Simulation summary

When La1 Ni1 Si2 (Cmcm, orthorhombic) is calculated with DFT (r2SCAN), the volume is 18.0 Å3/atom. When TiBr4 (C2/c) is calculated with PBE+D3(BJ), the volume is 29.0 Å3/atom. Experiment gives TiBr4 (Pa-3) a volume of 35.67 Å³/atom (diffraction). When Ni (Fm-3m) is calculated with MACE-MPA-0 (machine-learned potential), the volume is 10.9 Å3/atom. Experimentally, Ni (Fm-3m) has a volume of 10.94 Å³/atom (293 K, diffraction). We ran DFT (r2SCAN) on Si4 Ti1 Zr1 (Pm, monoclinic) and found that its volume is 15.5 Å3/atom. When In1 N2 Y1 (P4/mmm, tetragonal) is calculated with PET-OMAD-S (machine-learned potential), the volume is 13.6 Å3/atom. We ran PET-MAD-S 1.6 (machine-learned potential) on MgCdF4 (Cmmm) and found that its volume is 13.0 Å3/atom. We ran PET-OMat-S+D3(BJ) (machine-learned potential) on Te1 Zn1 (F-43m, cubic) and found that its volume is 28.2 Å3/atom. In the lab, it shows a volume of 28.22 Å³/atom (diffraction). We ran SevenNet-0+D3(BJ) (machine-learned potential) on Co1 Nb1 Pb1 (F-43m, cubic) and found that its volume is 17.9 Å3/atom. When As1 Cl2 P1 Ti2 (Pm, monoclinic) is calculated with PET-MAD-S 1.6+D3(BJ) (machine-learned potential), the volume is 20.3 Å3/atom. We ran DFT-LDA on As1 Cl1 S2 Sn4 (Pm, monoclinic) and found that its volume is 24.0 Å3/atom. We ran PET-OMAD-S (machine-learned potential) on Ag2 Cu1 In1 (I-4m2, tetragonal) and found that its volume is 16.4 Å3/atom. When YNiO3 (Pnma) is calculated with DFT (PBE), the volume is 10.8 Å3/atom.